DFT-r2SCAN gives Pt1 W1 in P4/nmm, No. 129 a ρ_ph(300 K) in the ab plane of 9.789 micro-ohm cm, a c-axis electron-phonon resistivity at 300 K of 34.20 micro-ohm cm, a λ of 0.451 and an electron mean free path at 300 K of 9.220 nm.
DFT-r2SCAN predicts that Ge2 Ti2 V1 Zr1 in P4mm, No. 99 has a ρ_ph(300 K) in the ab plane of 40.44 micro-ohm cm, a c-axis electron-phonon resistivity at 300 K of 117.9 micro-ohm cm, a λ of 0.526 and an electron mean free path at 300 K of 2.484 nm.
DFT-r2SCAN predicts that Na5 Sn2 in R-3m, No. 166 has a ρ_ph(300 K) in the ab plane of 27.82 micro-ohm cm, a c-axis electron-phonon resistivity at 300 K of 48.23 micro-ohm cm, a λ of 0.232 and an electron mean free path at 300 K of 11.79 nm.
DFT-r2SCAN predicts that Ga5 Ru1 Y1 in P4/mmm, No. 123 has a ρ_ph(300 K) in the ab plane of 19.77 micro-ohm cm, a c-axis electron-phonon resistivity at 300 K of 23.17 micro-ohm cm, a λ of 0.432 and an electron mean free path at 300 K of 7.485 nm.
DFT-r2SCAN predicts that C2 Lu1 Ta1 in R-3m, No. 166 has a ρ_ph(300 K) in the ab plane of 25.91 micro-ohm cm, a c-axis electron-phonon resistivity at 300 K of 21.42 micro-ohm cm, a λ of 0.284 and an electron mean free path at 300 K of 12.35 nm.
DFT-r2SCAN predicts that Mo3 Ta1 W1 in I4mm, No. 107 has a ρ_ph(300 K) in the ab plane of 4.341 micro-ohm cm, a c-axis electron-phonon resistivity at 300 K of 5.201 micro-ohm cm, a λ of 0.182 and an electron mean free path at 300 K of 26.15 nm.
DFT-PBEsol gives Heusler ScPd2Sn (under uniaxial strain of +1% in the [001] direction) a ρ_ph(300 K) in the ab plane of 53.35 micro-ohm cm, a c-axis electron-phonon resistivity at 300 K of 51.33 micro-ohm cm, a λ of 0.761 and an electron mean free path at 300 K of 3.329 nm. Experimentally, unstrained ScPd2Sn (Fm-3m) has an electron–phonon coupling constant of 0.52 (polycrystal, by McMillan's formula, inverted McMillan formula from Tc and the Debye temperature). Experimentally, unstrained ScPd2Sn (Fm-3m) has a resistivity of 86.38 μΩ cm (polycrystal, 300 K, ac van der Pauw four-probe).
DFT-r2SCAN predicts that Hf4InSnN2 in P-6m2 has a ρ_ph(300 K) in the ab plane of 19.96 micro-ohm cm, a c-axis electron-phonon resistivity at 300 K of 57.28 micro-ohm cm, a λ of 0.467 and an electron mean free path at 300 K of 6.124 nm.
DFT-PBEsol predicts that B4 V1 Zr1 in P6/mmm, No. 191 (2/2 superlattice) has a ρ_ph(300 K) in the ab plane of 9.943 micro-ohm cm, a c-axis electron-phonon resistivity at 300 K of 21.11 micro-ohm cm, a λ of 0.264 and an electron mean free path at 300 K of 13.30 nm.
DFT-r2SCAN predicts that NiRu2 in P-3m1 (on the lattice of NiCu2) has a ρ_ph(300 K) in the ab plane of 9.073 micro-ohm cm, a c-axis electron-phonon resistivity at 300 K of 12.50 micro-ohm cm, a λ of 0.644 and an electron mean free path at 300 K of 4.654 nm.
DFT-r2SCAN predicts that Lu2 N1 S1 in R3m, No. 160 has a ρ_ph(300 K) in the ab plane of 33.04 micro-ohm cm, a c-axis electron-phonon resistivity at 300 K of 138.5 micro-ohm cm, a λ of 0.494 and an electron mean free path at 300 K of 4.144 nm.
DFT-r2SCAN gives C1 Hf1 Se1 Zr1 in P63mc, No. 186 (using the HfZrCS cell parameters) a ρ_ph(300 K) in the ab plane of 11.35 micro-ohm cm, a c-axis electron-phonon resistivity at 300 K of 20.53 micro-ohm cm, a λ of 0.123 and an electron mean free path at 300 K of 26.88 nm.
DFT-PBEsol predicts that Ag3 Pd1 in P63/mmc, No. 194 has a ρ_ph(300 K) in the ab plane of 2.151 micro-ohm cm, a c-axis electron-phonon resistivity at 300 K of 1.986 micro-ohm cm, a λ of 0.095 and an electron mean free path at 300 K of 49.99 nm.
DFT-r2SCAN gives Sc3 Sn1 Zn2 in P4/mmm, No. 123 a ρ_ph(300 K) in the ab plane of 26.39 micro-ohm cm, a c-axis electron-phonon resistivity at 300 K of 68.06 micro-ohm cm, a λ of 0.170 and an electron mean free path at 300 K of 7.531 nm.
DFT-r2SCAN gives IrPt in R-3m a ρ_ph(300 K) in the ab plane of 9.415 micro-ohm cm, a c-axis electron-phonon resistivity at 300 K of 7.791 micro-ohm cm, a λ of 0.504 and an electron mean free path at 300 K of 5.423 nm.
DFT-r2SCAN predicts that Al4 Co2 Rh1 in R-3m, No. 166 has a ρ_ph(300 K) in the ab plane of 13.64 micro-ohm cm, a c-axis electron-phonon resistivity at 300 K of 28.84 micro-ohm cm, a λ of 0.344 and an electron mean free path at 300 K of 7.729 nm.
DFT-PBEsol gives Si3 Sr1 Zn1 in I4mm, No. 107 a ρ_ph(300 K) in the ab plane of 11.15 micro-ohm cm, a c-axis electron-phonon resistivity at 300 K of 84.72 micro-ohm cm, a λ of 0.572 and an electron mean free path at 300 K of 8.535 nm.
DFT-r2SCAN gives Ti2MoC2Si in P-6m2 a ρ_ph(300 K) in the ab plane of 52.65 micro-ohm cm, a c-axis electron-phonon resistivity at 300 K of 92.17 micro-ohm cm, a λ of 1.173 and an electron mean free path at 300 K of 3.480 nm.
DFT-r2SCAN predicts that S1 Zr2 in P-3m1, No. 164 has a ρ_ph(300 K) in the ab plane of 42.32 micro-ohm cm, a c-axis electron-phonon resistivity at 300 K of 20.02 micro-ohm cm, a λ of 0.228 and an electron mean free path at 300 K of 9.150 nm.
DFT-r2SCAN predicts that Ca1 N1 Rh1 Si1 in P4/nmm, No. 129 has a ρ_ph(300 K) in the ab plane of 29.44 micro-ohm cm, a c-axis electron-phonon resistivity at 300 K of 456.4 micro-ohm cm, a λ of 0.265 and an electron mean free path at 300 K of 15.38 nm.
DFT-PBEsol gives V5RhSi2 in P-4m2 (on the lattice of V5RhGa2) a ρ_ph(300 K) in the ab plane of 46.22 micro-ohm cm, a c-axis electron-phonon resistivity at 300 K of 47.61 micro-ohm cm, a λ of 0.585 and an electron mean free path at 300 K of 2.533 nm.
DFT-PBEsol gives Ti2CGe in R3m a ρ_ph(300 K) in the ab plane of 13.29 micro-ohm cm, a c-axis electron-phonon resistivity at 300 K of 29.55 micro-ohm cm, a λ of 0.326 and an electron mean free path at 300 K of 7.901 nm. Experiment gives Ti2CGe (211 MAX phase, P63/mmc) a resistivity of 30 μΩ cm (300 K). Experiment gives Ti2CGe (phase not stated) a resistivity of 30 μΩ cm (298 K, bulk sample, RRR 3.2).
DFT-r2SCAN predicts that PdAl5 in I4/mcm has a ρ_ph(300 K) in the ab plane of 25.62 micro-ohm cm, a c-axis electron-phonon resistivity at 300 K of 9.697 micro-ohm cm, a λ of 0.295 and an electron mean free path at 300 K of 12.89 nm.
DFT-r2SCAN gives Cu2 Nb3 in I4/mmm, No. 139 a ρ_ph(300 K) in the ab plane of 19.48 micro-ohm cm, a c-axis electron-phonon resistivity at 300 K of 26.00 micro-ohm cm, a λ of 0.510 and an electron mean free path at 300 K of 5.887 nm.
DFT-PBEsol gives Ga1 Lu3 Zn2 in P4/mmm, No. 123 (using the Y3Zn2Ga cell parameters) a ρ_ph(300 K) in the ab plane of 34.19 micro-ohm cm, a c-axis electron-phonon resistivity at 300 K of 37.06 micro-ohm cm, a λ of 0.441 and an electron mean free path at 300 K of 4.404 nm.
DFT-r2SCAN predicts that Ta1 Ti1 Zn4 in P4/mmm, No. 123 (using the TiVZn4 cell parameters) has a ρ_ph(300 K) in the ab plane of 8.113 micro-ohm cm, a c-axis electron-phonon resistivity at 300 K of 20.94 micro-ohm cm, a λ of 0.275 and an electron mean free path at 300 K of 12.79 nm.
DFT-r2SCAN predicts that hexagonal close-packed aluminum has a ρ_ph(300 K) in the ab plane of 2.592 micro-ohm cm, a c-axis electron-phonon resistivity at 300 K of 2.192 micro-ohm cm, a λ of 0.435 and an electron mean free path at 300 K of 21.48 nm. In the lab, Al (Fm-3m) shows a resistivity of 2.6 μΩ cm (293 K). In the lab, Al (phase not stated) shows a resistivity of 2.65 μΩ cm (99.99 percent purity) and an electron–phonon coupling constant of 0.38 (by McMillan's formula, from measured Tc with mu* = 0.13).
DFT-r2SCAN gives beta-Sn in I41/amd a ρ_ph(300 K) in the ab plane of 9.687 micro-ohm cm, a c-axis electron-phonon resistivity at 300 K of 17.59 micro-ohm cm, a λ of 0.828 and an electron mean free path at 300 K of 8.360 nm. Experimentally, it has a resistivity of 9.013 μΩ cm (in the basal plane, 273 K), a resistivity of 13.1 μΩ cm (single crystal, along c, 298 K) and an electron–phonon coupling constant of 0.7 (crystalline state).
DFT-r2SCAN predicts that Al1 Ti1 W2 in P42/mmc, No. 131 has a ρ_ph(300 K) in the ab plane of 126.3 micro-ohm cm, a c-axis electron-phonon resistivity at 300 K of 44.97 micro-ohm cm, a λ of 1.088 and an electron mean free path at 300 K of 1.546 nm.
DFT-r2SCAN gives C4 Ta3 Zr1 in P-6m2, No. 187 a ρ_ph(300 K) in the ab plane of 60.15 micro-ohm cm, a c-axis electron-phonon resistivity at 300 K of 41.82 micro-ohm cm, a λ of 0.912 and an electron mean free path at 300 K of 3.542 nm.
DFT-r2SCAN gives Cu1 Hf1 Sc4 in P4/mmm, No. 123 a ρ_ph(300 K) in the ab plane of 81.08 micro-ohm cm, a c-axis electron-phonon resistivity at 300 K of 219.8 micro-ohm cm, a λ of 0.621 and an electron mean free path at 300 K of 1.952 nm.
DFT-r2SCAN gives zirconium mononitride (ZrN) in R3m, No. 160 (remark: doubtful) a ρ_ph(300 K) in the ab plane of 53.22 micro-ohm cm, a c-axis electron-phonon resistivity at 300 K of 90.10 micro-ohm cm, a λ of 0.168 and an electron mean free path at 300 K of 11.90 nm. Experiment gives ZrN (Fm-3m) an electron–phonon coupling constant of 0.6266 (by McMillan's formula). Experiment gives ZrN (cubic (A1), Fm-3m) a resistivity of 13.6 μΩ cm. Experiment gives ZrN (fcc, Fm-3m) a resistivity of 21 μΩ cm.